{"formula": "Ti3Al", "sg": "P63/mmc", "xc": "DFT (r2SCAN)", "C11 [GPa]": 202, "C12 [GPa]": 91.9, "C13 [GPa]": 63.8, "C33 [GPa]": 250, "C44 [GPa]": 66.2, "expt.": "C11 = 183.2 GPa (single crystal, rectangular parallelepiped resonance), C12 = 87.8 GPa, C13 = 62.6 GPa (single crystal, rectangular parallelepiped resonance), C33 = 218.7 GPa, C44 = 62.4 GPa"}
{"formula": "triclinic InCrF₃", "sg": "P1̄, triclinic", "xc": "r²SCAN+U+rVV10", "ΔE to next VB (same spin) [eV]": 0.86}
{"formula": "rhombohedral HgSn₄Se₈", "sg": "R3̄m, rhombohedral", "xc": "r²SCAN+rVV10", "Hg 5d electron count per atom (filled states)": 9.9, "occupied Hg 5d band center relative to the Fermi level [eV]": -7.41, "Sn 5s electron count per atom (filled states)": 1.4, "occupied Sn 5s band center relative to the Fermi level [eV]": -7.94, "Sn 5p electron count per atom (filled states)": 2.0, "Se 4p electron count per atom (filled states)": 4.5}
{"formula": "CaGa2P2", "sg": "P63/mmc", "xc": "DFT (r2SCAN)", "mean Bader charge on calcium atoms [e]": 1.43, "mean Bader charge on gallium atoms [e]": 0.63, "mean Bader charge on phosphorus atoms [e]": -1.35}
{"formula": "triclinic ordered Mn₂Ga₀.₅Al₀.₅", "sg": "P1̄, triclinic", "xc": "DFT (r2SCAN)", "Mn–Mn nearest-neighbor distance [Å]": 2.63, "nearest-neighbour Mn–Ga distance [Å]": 2.65, "nearest-neighbour Mn–Al distance [Å]": 2.66}
{"formula": "Sr2MnPt3Sb4", "sg": "P-4m2", "xc": "DFT (r2SCAN)", "mean Bader charge on strontium atoms [e]": 1.45, "mean Bader charge on manganese atoms [e]": 0.66, "mean Bader charge on platinum atoms [e]": -1.16, "mean Bader charge on antimony atoms [e]": -0.02}
{"formula": "orthorhombic Tl₄PbI₆", "sg": "Pbam, orthorhombic", "xc": "r²SCAN+rVV10", "E above hull [meV/atom]": 0.0, "cohesive energy [eV/atom]": 2.67, "ρ [g cm⁻³]": 6.94, "SOC-corrected formation energy [eV/atom]": -0.651, "expt.": "density = 6.7 g/cm³ (measured density)"}
{"formula": "C6H26As2Mn3N8S6", "sg": "P-1", "xc": "r²SCAN+rVV10", "saturation magnetic polarisation Js [T]": 0.11}
{"formula": "CuAu-ordered copper indium sulfide", "sg": "P4̄m2, tetragonal", "xc": "DFT (r2SCAN)", "In quadrupolar coupling constant CQ (absolute value) [MHz]": 6.67, "maximum indium nuclear quadrupole resonance (NQR) frequency [MHz]": 1.11, "principal EFG component Vzz at the S site [×10²¹ V/m²]": -6.35, "EFG asymmetry parameter η at the S site": 0.56, "S quadrupolar coupling constant CQ (absolute value) [MHz]": 10.7, "maximum sulfur nuclear quadrupole resonance (NQR) frequency [MHz]": 5.60}
{"formula": "tetragonal Rh₂CrSn", "sg": "P4/mmm, tetragonal", "xc": "DFT (r2SCAN)", "atomic volume [Å^3/atom]": 15.3}
{"formula": "hexagonal BaFe₂H₆", "sg": "P6/mmm, hexagonal", "xc": "DFT (r2SCAN)", "principal EFG component Vzz at the Ba site [×10²¹ V/m²]": -4.95, "EFG asymmetry parameter η at the Ba site": 0.00, "Ba quadrupolar coupling constant CQ (absolute value) [MHz]": 28.2, "maximum barium nuclear quadrupole resonance (NQR) frequency [MHz]": 14.1, "principal EFG component Vzz at the Fe site [×10²¹ V/m²]": -2.20, "EFG asymmetry parameter η at the Fe site": 0.00}
{"formula": "tetragonal Sc₅Mg₂Rh₂Ag", "sg": "P4/mbm, tetragonal", "xc": "DFT (r2SCAN)", "intraband plasma frequency [eV]": 2.55, "vF,rms [×10⁵ m/s]": 2.56, "ρλ [×10⁻¹⁶ Ω m²]": 21.9, "lowest free-carrier plasma energy [eV]": 2.05, "Drude plasma energy (maximum over directions) [eV]": 3.34, "ρλ along the most favorable axis [×10⁻¹⁶ Ω m²]": 14.6}
{"formula": "tetragonal ordered Mg₀.₅Zn₀.₅Ag", "sg": "P4/mmm, tetragonal", "xc": "DFT (r2SCAN)", "partial DOS of Ag 4d states at EF per eV and Ag atom": 0.030, "partial DOS of Zn 3d states at EF per eV and Zn atom": 0.004}
{"formula": "trigonal ordered Cd₀.₅Zn₀.₅Se₀.₅S₀.₅", "sg": "P3m1, trigonal", "xc": "r²SCAN shifted to the HSE06 gap", "computed energy difference ΔE (absorption onset minus band gap) [eV]": 0.07, "direct-transition absorption onset at α = 10 × 10⁴ cm⁻¹ [eV]": 3.64, "absorption coefficient at 589 nm from direct transitions [per μm]": 2.2, "photovoltaic efficiency limit of a 0.5 μm film from direct optical transitions [%]": 25.4}
{"formula": "orthorhombic Mn₄Pd₅Ag", "sg": "Pmmm, orthorhombic", "xc": "DFT (r2SCAN)", "ρλ along the worst axis [×10⁻¹⁶ Ω m²]": 45.1}
{"formula": "1T-cobalt ditelluride", "xc": "r²SCAN+rVV10", "ρλ along the worst axis [×10⁻¹⁶ Ω m²]": 29.1}